Calculated properties

Within r2SCAN, an As1 Sc3 Te2(01-12) slab in R-3m (remark: on (01−12), N next to Sc, H to As and Sc) is found to have a kinetic barrier to dissociative adsorption of NH3 gas with the r2SCAN meta-GGA of 0.25 eV, a NH3 dissociation barrier relative to the adsorbed molecule at the r2SCAN level of 1.41 eV and an energy of the NH3 dissociation transition state with the r2SCAN functional of 0.254 eV.
C36 MgNi2 in P63/mmc was studied in r2SCAN, where its average volume per atom equals 12.8 Å3/atom. In experiments on MgNi2 (P63/mmc), the volume is 13.29 Å³/atom (diffraction).
Within r2SCAN+U+rVV10, MnVOF5·4H2O in P21 is found to have an elastic shear modulus of 18 GPa and an elastic modulus (E) of 42 GPa.
The (001) surface of calcium-ferrite-type CaGa2O4 in Pnma was studied in r2SCAN, where its ionisation energy equals 4.96 eV.
Within r2SCAN, Al31 Mn1 in Pm-3m is found to have an average volume per atom of 15.9 Å3/atom.
Within an optimally tuned hybrid (PBE-based), marcasite-type RuP2 in Pnnm is found to have a tuned short-range exact-exchange mixing parameter of 9.1 % and a quadratic spread of the Wannier function used to tune the functional of 4.59 Å².
an Al1 Cu3 Se4(112) slab in I-42m was studied in r2SCAN, where its DFT-r2SCAN adsorption energy of atomic oxygen equals 1.24 eV, its adsorption energy of OH calculated with the r²SCAN functional equals -0.56 eV and its atomic oxygen adsorption energy minus OH adsorption energy from the r²SCAN meta-GGA equals 1.80 eV.
Within the study of doping limits (r2SCAN, against HSE06's band edges), kesterite Cu2ZnGeS4 in I-4 is found to have an n-type doping limit below the conduction band minimum of 0.90 eV, a p-type doping limit relative to the valence band maximum of 0.22 eV and a minimum of the electron and hole doping limits of 0.22 eV.